Calculated properties

Q: What does r2SCAN+SOC give for BiF3 in P-3c1?
A: The volume is 12.9 Å³/atom.
In the lab, BiF3 (Fm-3m) shows a volume of 12.09 Å³/atom (295 K, diffraction).

Task: estimate the HSE06 result for As<sub>S</sub> in Hg<sub>5</sub>S<sub>2</sub>Te<sub>3</sub> in No. 119 (1 out of 10).
Answer: calculated gap between filled and empty levels 0.000 eV

Task: estimate the PBEsol result for Fe3Co4Al in P4/mmm.
Answer: density of states within about 0.4 eV of the Fermi level 0.686 states/eV per atom, spin polarisation near the Fermi level -44.74 % and largest spin moment on one atom 2.782 μB

Q: What does LAK give for the (100) face of Tl<sub>3</sub>SeF in No. 11 (15.2 Å thick film)?
A: The ionization energy is 3.88 eV.